Crystal  Space group  Method  K_0 [GPa]  lab value
Nd2(CN2)NCl  Cmmm  r2SCAN+rVV10  88  -
PtTe5  P2/m, no. 10  r2SCAN+rVV10  41  -
Hg7Au3  Im-3m, no. 229  r²SCAN  57  -
Pt  -  r2SCAN+rVV10  286  bulk modulus = 288.4 GPa (extrapolated to 0 K)
IrSb  P63/mmc  r²SCAN  178  -
MgNa2GeTe4  I-42m, no. 121  r2SCAN+rVV10  25  -
PtLaBr  P-3m1, no. 164  r²SCAN  18  -
Ta2HfN  I4/mmm, no. 139  r²SCAN  229  -
Mg2NF  I41/amd  r2SCAN+rVV10  115  -
RuY6O12  R-3, no. 148  r²SCAN  153  -
GeSeS  P2_1/c, no. 14  r2SCAN+D4  14  -
NiK2P2  Cmcm, no. 63  r²SCAN  27  -
Zn5Ni2La  Immm, no. 71  r²SCAN  86  -
AlNiTeO6  Pc, no. 7  r2SCAN+U  199  -
RhMg11La  C2/m, no. 12  r²SCAN  46  -
Mg3HgSe4  I-42m  r2SCAN+rVV10  51  -